DFT results

Formula  Space group  Method  Remark  Atomic volume [Å³/atom]  measured
PtAl7  Fmmm  PET-OMat-S (machine-learned potential)  -  15.8  -
Ba2ZrTiO6  P4mm  MACE-MPA-0 (machine-learned potential)  -  14.5  -
PbCdSeTe  R3m  PET-OMat-S (machine-learned potential)  -  29.3  -
SnSi5  Imm2  DFT (PBEsol)  -  22.1  -
PtPd5Si3  Amm2  DFT (PBEsol)  -  14.0  -
InGaSSe  R3m  PBEsol+D3(BJ)  -  23.7  -
ordered Hf0.5Zr0.5N  R-3m  CHGNet 0.3.0 (machine-learned potential)  -  12.0  -
Li3Cl2Br  I4/mmm  DFT (PBEsol)  -  17.6  -
ordered PbSe0.5S0.5  P4/mmm  DFT-LDA  -  25.8  -
Ti5CoIn2N2  I4/mmm  SevenNet-l3i5 (machine-learned potential)  not the ground state  14.2  -
HfZr3Se4S4  C2  GFN1-xTB (tight binding)  -  25.0  -
PdSe  P63/mmc  DFT (PBEsol)  -  17.8  PdSe (P42/mbc): volume = 19.50 Å³/atom (153 K, diffraction)
YSc4N5  I4/mmm  DFT (PBEsol)  -  11.8  -
ordered In0.5Ga0.5S  R3m  PET-OMAD-S+D3(BJ) (machine-learned potential)  -  22.2  -
Li2Mg  Cmcm  MEAM (force field)  -  20.7  -
K5Cl3Br2  Immm  DFT (PBEsol)  -  32.0  -